DFT results

Formula & Space group & System & Method & Remark & Theoretical bandgap [eV] & measured \\
\hline
HfAl2Ta6C6 & Immm & - & r2SCAN meta-GGA & - & 0.00 & - \\
ZrMoWO8 & Cm & +1.5% uniaxial strain along [010], other dimensions held & HSE06 hybrid DFT & - & 4.17 & - \\
FeCoB2 & Amm2 & - & AM05 & - & 0.00 & - \\
C4H8N10S8 & P-1 & - & r2SCAN+D4 & - & 1.16 & - \\
C2H5O3Re & P21/c & at 4.5 GPa & rVV10 & - & 3.23 & - \\
HfZrMo2O10 & P-1 & - & GGA-PBEsol & - & 2.03 & - \\
Co3Pt2Pd5 & P4/mmm & - & PBEsol+DMFT & - & 0.00 & - \\
chalcopyrite silver aluminium sulfide & - & +4.5% shear strain between [110] and [001] & HSE06 hybrid DFT & - & 3.15 & unstrained AgAlS2 (I-42d): band gap = 3.19 eV (single crystal, 300 K, thermoreflectance) \\
Ca4N2BrI & R-3m & - & DD-r2SCANH & - & 3.97 & - \\
Hf4SnS7Se3 & P3m1 & +0.8% uniaxial strain along [11-20] & HSE06+D3 & - & 1.29 & - \\
Ta4CrW3N4 & I4mm & +3% biaxial strain in the (001) plane & PBEsol+DMFT & - & 0.00 & - \\
Si2C3 & Imma & - & HISS & - & 0.00 & - \\
NbRuCoTi & F-43m & - & AM05+SOC & not the ground state & 0.00 & - \\
BaHgAsF & P4/nmm & at 4.5 GPa & N12-SX & - & 0.00 & - \\
Ca2CdO2I2 & C2/m & - & HSE06 hybrid DFT & - & 3.71 & - \\
scrutinyite (lead(IV) oxide) & - & - & MS2 & - & 0.00 & PbO2 (β, P42/mnm): optical gap = 1.7 eV \\
Lu2Br5 & P21/m & -1.5% uniaxial strain along [010] & HISS & - & 0.00 & - \\
tetragonal CHN & - & at 2 GPa & r2SCAN+rVV10 & - & 6.43 & - \\
SnGeSeTe & P21/m & - & PBE0 & - & 1.01 & - \\
ThBi & P63/mmc & - & r2SCAN+SOC & - & 0.00 & - \\
IrRh5Al8 & P2/m & +1.5% biaxial strain in the (001) plane, other dimensions held & r2SCAN meta-GGA & - & 0.00 & - \\
GaAl3N2As2 & Cm & -0.5% biaxial strain in the (010) plane & HSE06 hybrid DFT & - & 0.45 & - \\
MnAu8Cu2 & C2/m & -0.75% biaxial strain in the (100) plane & HSEsol & - & 0.00 & - \\
delta-vanadium mononitride & - & at 8 GPa & rSCAN & - & 0.00 & VN (NaCl type, Fm-3m) at ambient pressure: band gap = 0 eV (a metal, no gap) \\